DFT results

We ran PBEsol on Ca2PtSe (#123) and found that its cell volume per atom is 24.5 A^3/atom. We ran PBEsol on B2NP (#31) and found that its cell volume per atom is 8.6 A^3/atom. When CaPd2Ag4 (#139) is calculated with PET-OMAD-S (machine-learned potential), the cell volume per atom is 17.9 A^3/atom. We ran r2SCAN on CoNiCu (#156) and found that its cell volume per atom is 10.9 A^3/atom. We ran r2SCAN on TlAlCl2F4 (C2/m) and found that its cell volume per atom is 16.1 A^3/atom. When BaAg2SiSe4 (#23) is calculated with PBEsol, the cell volume per atom is 25.3 A^3/atom. When Zr3SSe5 (#156) (2 GPa) is calculated with r2SCAN+D3(BJ), the cell volume per atom is 23.8 A^3/atom. When ordered Sc0.25Ga0.25Al0.5N (#8) (ε_[001] = -2%, uniaxial) is calculated with SevenNet-l3i5+D3(BJ) (machine-learned potential), the cell volume per atom is 11.5 A^3/atom. When LaCuP (#109) is calculated with PBEsol, the cell volume per atom is 19.3 A^3/atom. We ran r2SCAN on LaRu2Si2N (#139) (ε_[110] = -3%, uniaxial) and found that its cell volume per atom is 15.8 A^3/atom. When ScTiN (#187) is calculated with r2SCAN-L, the cell volume per atom is 13.9 A^3/atom. We ran PET-MAD-S 1.6 (machine-learned potential) on SrSn2 (#164) and found that its cell volume per atom is 32.8 A^3/atom. When Ti2TaNbGe2 (P-4m2) is calculated with rev-vdW-DF2, the cell volume per atom is 17.2 A^3/atom. We ran r2SCAN+D3(BJ)-ATM on cubic BaZrO3 (Pm-3m) and found that its cell volume per atom is 14.8 A^3/atom. In experiments on it, the volume is 14.73 Å³/atom (diffraction). When WPt2In (P4/mmm) is calculated with HSE06, the cell volume per atom is 16.3 A^3/atom. When MgTiPt6 (P4/mmm) is calculated with EAM (force field), the cell volume per atom is 15.6 A^3/atom. We ran r2SCAN on Ra2LaMoO6 (#225) ((001) plane strained biaxially by -1%) and found that its cell volume per atom is 16.2 A^3/atom. We ran SevenNet-l3i5 (machine-learned potential) on MgLaCuZn (#216) and found that its cell volume per atom is 21.4 A^3/atom. When vacancy-ordered double perovskite Rb2TiCl6 (Fm-3m) is calculated with LDA, the cell volume per atom is 24.2 A^3/atom. Measurements on Rb2TiCl6 (Fm-3m) find a volume of 27.13 Å³/atom (diffraction). We ran r2SCAN+SOC on HfMoGe2 (#44) and found that its cell volume per atom is 18.1 A^3/atom. We ran MACE-MPA-0 (machine-learned potential) on Cr2Ru (#227) and found that its cell volume per atom is 12.5 A^3/atom. When SrPb5Te6 (C2/m) is calculated with MACE-MPA-0 (machine-learned potential), the cell volume per atom is 36.0 A^3/atom. We ran PET-OMAD-S (machine-learned potential) on ordered Ga0.5Al0.5N (#166) (1.5 GPa) and found that its cell volume per atom is 8.8 A^3/atom. When Mo2Si (P-31m) is calculated with r2SCAN, the cell volume per atom is 17.6 A^3/atom.